antifluorite Na₂S
functional: PBE
atomic volume: 23.6 Å3/atom
lab value: volume 23.39 Å³/atom (diffraction)